{"formula": "TiO2(B)", "sg": "C2/m", "xc": "r2SCAN+U", "V/N [Å3/atom]": 11.9, "experiment": "TiO2 (P42/mnm): volume = 10.41 Å³/atom (diffraction)"}
{"formula": "LaAlN2", "sg": "#152", "xc": "DFT-HSE06", "calculated band gap [eV]": 3.60}
{"formula": "Ca2MgV4Si8O22F2", "sg": "C2/m", "xc": "r2SCAN+U", "net magnetic moment μ [Bohr magnetons per atom]": 0.00}
{"formula": "Cs3Li2SiSe2(001) surface", "sg": "#111", "xc": "band alignment in G0W0 (on r2SCAN's bands)", "ionization energy (G0W0) [eV]": 2.23, "depth of the G0W0 conduction band minimum below the vacuum level at the most stable surface [eV]": -0.40}
{"formula": "SmBe2Si2(116) surface", "sg": "#139", "xc": "DFT-r2SCAN", "surface energy per unit area [J/m²]": 0.96}
{"formula": "Pd9Ti12Se8S16", "sg": "#166", "xc": "DFT-r2SCAN", "E_f [eV per atom]": -1.12}
{"formula": "La4CuAl3O12", "sg": "#167", "xc": "DFT-r2SCAN", "density [g cm⁻³]": 6.67, "energy above the lowest-energy combination of other phases [meV atom⁻¹]": 29, "atomisation energy per atom [eV per atom]": 6.47}
{"formula": "CoSc3O6(0001) surface", "sg": "#148", "case": "ISPIN = 1", "xc": "DFT-r2SCAN", "remark": "may be polar", "surface energy per unit area [J/m²]": 1.79}
{"formula": "ScNbRu2", "sg": "#216", "xc": "DFT-r2SCAN", "density [g cm⁻³]": 8.87, "energy above the lowest-energy combination of other phases [meV atom⁻¹]": 564, "atomisation energy per atom [eV per atom]": 5.79, "density of states at the Fermi level [per eV per atom]": 0.83}
{"formula": "Ta3V6Hg2B16", "sg": "R-3m", "case": "(0001) surface, slab: large", "xc": "DFT-r2SCAN", "energy of oxygen adsorption with the regularized-restored SCAN (r²SCAN) functional [eV]": 2.15}
{"formula": "KGdHfO4", "sg": "#63", "xc": "DFT-HSE06", "calculated minimum vertical gap between the valence and conduction bands [eV]": 5.45}
{"formula": "Cu3GaAl8O15", "sg": "P1", "xc": "r2SCAN, without spin-orbit coupling, over all directions", "me* [m0]": 0.63}
{"formula": "BaSr2Fe2N4", "sg": "#58", "xc": "DFT-r2SCAN", "net magnetic moment μ [Bohr magnetons per atom]": 0.00}
{"formula": "NaLaRuH6", "sg": "#216", "xc": "DFT-r2SCAN", "E_f [eV per atom]": -0.60}
{"formula": "CoRh2Zn", "sg": "#123", "xc": "DFT-r2SCAN", "bulk elastic modulus [GPa]": 207}
{"formula": "Li2MgZnP2", "sg": "#122", "xc": "r2SCAN+rVV10", "static relative permittivity εr screening a point charge": 12.8}